formula, symmetry, system, measured, functional, remark, result
GeTi₃O₈, "Pmmm, No. 47", -, -, rigid-ion Morse (force field), -, mean atomic volume 10.2 Å^3/atom
InScO3, R-3c, -, -, r2SCANh, -, calculated Eg 3.33 eV
GeS, "R3m, No. 160", -, GeS (Pnma): band gap 1.65 eV, r²SCAN, doubtful: it relaxed to a cell whose proportions differ from the given one's by over 8%, calculated Eg 0.42 eV
Co₃S₄, "Fd-3m, No. 227", +0.75% biaxial strain in the (001) plane, -, MACE-MPA-0 (machine-learned potential), -, frequency of the lowest Γ-point optical mode (negative values denote imaginary frequencies) 108.6 cm^-1
cubic AlSb, -, -, volume 28.86 Å³/atom (diffraction), GGA-PBE, -, mean atomic volume 30.1 Å^3/atom
Ta₂SnMgO₈, "Amm2, No. 38", -, -, mBJ, -, direction-averaged hole mass mh (harmonic mean) 1.820 m0
Mg₂GeSiO₆, "R3, No. 146", -, -, MACE-MPA-0 (machine-learned potential), -, G_VRH 105.6 GPa; Young's modulus E in the Hill approximation 263.9 GPa; c11 372.1 GPa; c12 131.6 GPa; c13 70.47 GPa; c33 309.6 GPa
P, "Cmce, No. 64", -0.5% biaxial strain in the (010) plane, "unstrained P (black phosphorus, Cmce): band gap 0.3 eV (bulk)", DFT-LDA, -, calculated Eg 0.00 eV
V₂In₄O₇, "P-3m1, No. 164", -, -, GGA-PBE, -, mass per unit volume 4.682 g/cm3; mean nearest-neighbor separation 1.996 Å; cell length a 5.943 Å; lattice constant c 7.806 Å; mean distance between the In site and its first-shell neighbors 2.865 Å
tetragonal PbTiO3, P4mm, -2% biaxial strain in the (001) plane, -, GGA-PBEsol, doubtful, calculated Eg^dir 2.784 eV
Ga₂TeSe, -, "2D sheet, +2% biaxial strain in its plane", -, MACE-MPA-0 (machine-learned potential), without LO-TO splitting, top zone-centre optical mode 253 cm^-1
InGaSb₂, "P3m1, No. 156", -, -, DFT-LDA, doubtful, c44 19.74 GPa; VRH Poisson's ratio 0.325; empirically predicted hardness HV 2.987 GPa; polycrystalline longitudinal sound velocity 3.623 km s⁻¹; transverse acoustic velocity vT in polycrystalline form 1.846 km s⁻¹; θD^el 196.9 K